When RbIrF₆ in R-3m (keeping the KIrF₆ lattice) is calculated with SevenNet-0 (machine-learned potential), the lowest zone-center optical phonon frequency (negative if imaginary) is -54.06 cm-1.
When rutile GeO₂ (under uniaxial strain of +1% in the [110] direction) is calculated with LDA (remark: without LO-TO splitting), the top zone-centre optical mode is 832 cm-1. Experiment gives unstrained GeO2 (rutile-type, P42/mnm) a highest zone-centre phonon of 873 cm⁻¹ (300 K, micro-Raman spectroscopy).
We ran rSCAN on L12 Pd3Sn in Pm-3m and found that its atomic volume is 16.0 Å³ per atom. As measured, it has a volume of 15.71 Å³/atom (diffraction).
When RuSi2Al6 in P-62m is calculated with r2SCAN, the atomic volume is 15.8 Å³ per atom.
We ran PET-OMat-S (machine-learned potential) on Co₃Ag₃O₄ in R-3m (remark: not the ground state; without LO-TO splitting) and found that its top zone-centre optical mode is 603 cm-1.
When Ba₂TaSnO₆ in P4/mmm (under uniaxial strain of +0.75% in the [110] direction) is calculated with r2SCAN, the N(E) within ~0.2 eV of EF is 0.097 states/eV per atom, the strain energy per atom is 0.558 meV per atom and the uniaxial normal stress (compression negative) is 1.644 GPa.
When Ra₂AuInO₄ in P4/mmm ((110) in-plane biaxial strain of -0.75%) is calculated with HSE06, the computed minimum direct band gap is 3.055 eV, the strain energy per atom is 1.281 meV per atom and the direction-averaged in-plane stress σip (positive for tension) is -1.440 GPa.
When Ge5S2Se3 in I4/mmm is calculated with r2SCAN, the computed E_gap is 0.00 eV.
When Sn₃Pb₃Si₄Ge₂ in Cm is calculated with vdW-DF2 (remark: doubtful: it includes the strain energy of another functional's geometry), the ΔHf is 0.29 eV/atom.
We ran r2SCAN on Co2NbSi2 in I4/mmm (+1.6% biaxial strain in the (100) plane) (remark: without LO-TO splitting) and found that its top zone-centre optical mode is 533 cm-1.
We ran PBEsol on Pd₄Ag₃ in I4/mmm and found that its ΔHf is -0.03 eV/atom.
We ran r2SCAN+D3(BJ) on Bi₄S₃ in R-3m (keeping the Bi₄Se₃ lattice) (remark: without LO-TO splitting) and found that its top zone-centre optical mode is 235 cm-1.